First-principles data

DFT-r2SCAN gives cubic antiperovskite Ca$_3$SbN (spin-restricted) a formation enthalpy of -1.30 eV atom⁻¹.
r2SCAN+rVV10 gives Ag1 Mg1 Na1 O4 Si1 (#7) a formation enthalpy of -2.33 eV atom⁻¹.
DFT-r2SCAN predicts that Ti9W11N20 (Pm) has a formation enthalpy of -1.10 eV atom⁻¹.
r2SCAN+rVV10 predicts that K2MgSiS4 (P42/mcm) has a formation enthalpy of -1.33 eV atom⁻¹.
DFT-r2SCAN predicts that V2WRe4Al (I4/mmm) has a formation enthalpy of -0.33 eV atom⁻¹.
r2SCAN+rVV10 gives ordered Ga$_{0.4}$Al$_{0.6}$Sb (#44) a formation enthalpy of -0.22 eV atom⁻¹.
DFT-r2SCAN gives Co2 Si1 Ti1 (#194) a formation enthalpy of -0.49 eV atom⁻¹. Measurements on Co2 Si1 Ti1 (Fm-3m) find a formation enthalpy of -245.6 kJ/mol (powder, 298 K, high-temperature direct synthesis calorimetry).
DFT-r2SCAN predicts that Au1 Ga1 O2 (#131) has a formation enthalpy of -1.21 eV atom⁻¹.
DFT-HSE06 predicts that Ba1 Li1 P1 (#194) has a formation enthalpy of -1.05 eV atom⁻¹.
DFT-HSE06 predicts that H3 S3 Tb1 (#176) has a formation enthalpy of -0.93 eV atom⁻¹.
DFT-r2SCAN gives Al4 Be2 Cs1 Rh8 Te2 (#123) a formation enthalpy of -0.88 eV atom⁻¹.
r2SCAN+rVV10 gives Ge1 Se8 Y4 (#216) a formation enthalpy of -1.59 eV atom⁻¹.
r2SCAN+rVV10 predicts that Cd1 N10 O1 P6 (#12) has a formation enthalpy of -0.69 eV atom⁻¹.
r2SCAN+U gives cobalt(II) orthovanadate (#166) a formation enthalpy of -1.90 eV atom⁻¹.
DFT-r2SCAN predicts that V5S4 (I4/m) has a formation enthalpy of -1.08 eV atom⁻¹.
DFT-r2SCAN gives magnesium wolframate (#12) a formation enthalpy of -2.61 eV atom⁻¹. When MgWO4 (P2/c) is measured, the formation enthalpy is -345.2 kcal/mol (298 K).
DFT-r2SCAN predicts that Zr3NiCu4 (P4/mmm) has a formation enthalpy of -0.16 eV atom⁻¹.
DFT-r2SCAN predicts that Ge1 Hf1 N2 Y2 (#194) has a formation enthalpy of -1.47 eV atom⁻¹.
r2SCAN+rVV10 predicts that As1 Nd3 Se3 (#214) has a formation enthalpy of -2.04 eV atom⁻¹.
DFT-r2SCAN gives Ag3 Ge2 Na1 O6 (#182) a formation enthalpy of -1.27 eV atom⁻¹.
r2SCAN+rVV10 gives O6 Sc2 Sr4 Te1 (#139) a formation enthalpy of -3.25 eV atom⁻¹.
DFT-r2SCAN gives ordered Ga$_{0.5}$Al$_{0.5}$P (#115) a formation enthalpy of -0.63 eV atom⁻¹.
r2SCAN+U gives dititanium trioxide (#9) a formation enthalpy of -3.08 eV atom⁻¹. Measurements on Ti2O3 (R-3c) find a formation enthalpy of -1518 kJ/mol, or -3.147 eV/atom (298 K).
DFT-r2SCAN gives La2ReC (P4/mbm) a formation enthalpy of 0.04 eV atom⁻¹.
r2SCAN+rVV10 predicts that Ag2 Cl4 Mg1 (#227) has a formation enthalpy of -1.28 eV atom⁻¹.
DFT-HSE06 predicts that Ca1 N2 Sn1 (#194) has a formation enthalpy of -0.39 eV atom⁻¹.
DFT-r2SCAN predicts that Cu3 Te1 (#59) has a formation enthalpy of 0.15 eV atom⁻¹.
DFT-r2SCAN gives Ir1 Mo1 Pt2 (#139) a formation enthalpy of -0.18 eV atom⁻¹.
DFT-r2SCAN predicts that Al2 Ge2 O7 (#14) has a formation enthalpy of -2.43 eV atom⁻¹.
DFT-r2SCAN gives Ta3WNi2N (I41/amd) a formation enthalpy of -0.55 eV atom⁻¹.
DFT-r2SCAN gives NbGa7Sb8 (F-43m) a formation enthalpy of -0.10 eV atom⁻¹.
DFT-r2SCAN gives Al2 Fe1 Si2 W1 (#22) a formation enthalpy of -0.16 eV atom⁻¹.